DFT results

BaZn (R-3m) | PET-OMAD-S (machine-learned potential) | shear modulus (Hill average) 15.44 GPa | Young's modulus (Hill average) 37.94 GPa | elastic constant C11 45.35 GPa | elastic constant C12 13.21 GPa | elastic constant C13 11.27 GPa | elastic constant C33 47.31 GPa
cubic Rb$_2$SiF$_6$ (No. 225) | DFT-PBE | mean electron mass 0.54 m_e
sphalerite-type CdSe, under biaxial strain of +1% in the (001) plane | GLLB-SC | mean electron mass 0.10 m_e; vs lab value: CdSe (F-43m): electron mass = 0.119 m_e (film, doped, 10.5 nm, 4.2 K, cyclotron resonance)
pyrite FeS$_2$ (No. 205), P = 20 GPa | PET-OMAD-S (machine-learned potential) | bulk modulus 259 GPa; vs lab value: FeS2 (pyrite, Pa-3) at ambient pressure: bulk modulus = 147 GPa (single crystal, 298 K, derived from single-crystal elastic constants)